| Compound | Space group | System | Theory | Volume [Å³ per atom] | measured |
|---|---|---|---|---|---|
| TiAs (titanium arsenide) | No. 194 | at 7.5 GPa | r2SCAN-L | 16 | - |
| ordered Zr0.5Ti0.5Te2 | No. 10 | - | rVV10 | 30 | - |
| Ba3SrZnAu | Pmm2 | - | MACE-MPA-0 (machine-learned potential) | 44 | - |
| Ca6Te2Se3 | No. 12 | - | hybrid DFT (HSE06) | 30 | - |
| LaSeCl | No. 59 | - | HSE06+D3(BJ) | 28 | - |
| CdLa2N2 | I4/mmm | - | DFT (r2SCAN) | 20 | - |
| Zr-Sc-Ru-Pd compound Zr3Sc3Ru2Pd4 | No. 139 | - | DFT (PBEsol) | 17 | - |
| Li2TeF6 | No. 162 | - | hybrid DFT (HSE06) | 12 | - |
| Ga2AlSbAs2 | Cm | - | BLYP | 27 | - |
| RbC2O2 | No. 12 | - | DFT (PBEsol) | 17 | - |
| Au-In-Sn-Bi compound Au3InSnBi | No. 146 | - | DFT (r2SCAN) | 23 | - |
| CaPdF6 | Fm-3m | +1% biaxial strain in the (111) plane | DFT (r2SCAN) | 18 | unstrained CaPdF6 (R-3): volume 14.18 Å³/atom (diffraction) |
| In4As3Bi | No. 215 | - | hybrid DFT (HSE06) | 31 | - |
| double perovskite Ba2ScSbO6 | - | - | DFT (r2SCAN) | 14 | - |
| Si2Al3 | No. 166 | - | DFT (PBEsol) | 15 | - |
| ordered Ca2LaAl0.5In0.5O | No. 139 | - | AM05 | 23 | - |